[r2SCAN] orthorhombic lutetium nickel silicide Lu2Ni3Si5 (Ibam): intensity reflection coefficient at 450 nm = 49 %, intensity reflection coefficient at 550 nm = 48 %, intensity reflection coefficient at 633 nm = 48 %, intensity reflection coefficient at 650 nm = 49 %
[HSE06] triclinic C28H30MnN4O8 (P-1): calculated bandgap energy = 2.77 eV
[r2SCAN] tetragonal Rb3TeF8 (I-42m): m_n* parallel to the (001) plane = 12 m_e, c-axis electron effective mass = 5.0 m_e
[r2SCAN+U] Mn3Cr3O8 (C2/m): bulk modulus B = 180 GPa
[r2SCAN+rVV10] orthorhombic rubidium selenide Rb2Se5 (P212121): c-axis electron effective mass = 0.61 m_e, effective mass of electrons along the crystallographic a axis = 1.5 m_e, m_e*[010] = 2.9 m_e
[r2SCAN] hexagonal magnesium nickel rhodium phosphide MgNi3Rh3P4 (P-6m2): DOS at the Fermi level = 0.39 per eV per atom
[r2SCAN+U] rhombohedral FeIn(BO3)2 (R-3): m_e* = 22.00 m_e
[r2SCAN+U] Rb2MnU3O11 (R-3c): formation energy = -2.96 eV per atom
[r2SCAN+rVV10] triclinic Tl2CuI2F2 (P-1): magnetic moment = 0.00 μ_B/atom
[r2SCAN] monoclinic intermetallic La3RuPt (P21/c): La 5d PDOS at E_F (states/eV/La atom) = 0.89, La 4f PDOS at E_F (states/eV/La atom) = 0.081, Ru 4d PDOS at E_F (states/eV/Ru atom) = 0.33, Pt 5d PDOS at E_F (states/eV/Pt atom) = 0.11
[r2SCAN+rVV10] GaS (P-6m2): cell volume per atom = 21.5 A^3/atom; vs measured: GaS (P63/mmc): volume = 21.57 Å³/atom (diffraction)
[r2SCAN] rhombohedral intermetallic Sr5InAl8 (R-3m): Sr 4d PDOS at E_F (states/eV/Sr atom) = 0.50, In 5s PDOS at E_F (states/eV/In atom) = 0.042, In 5p PDOS at E_F (states/eV/In atom) = 0.31, Al 3p PDOS at E_F (states/eV/Al atom) = 0.40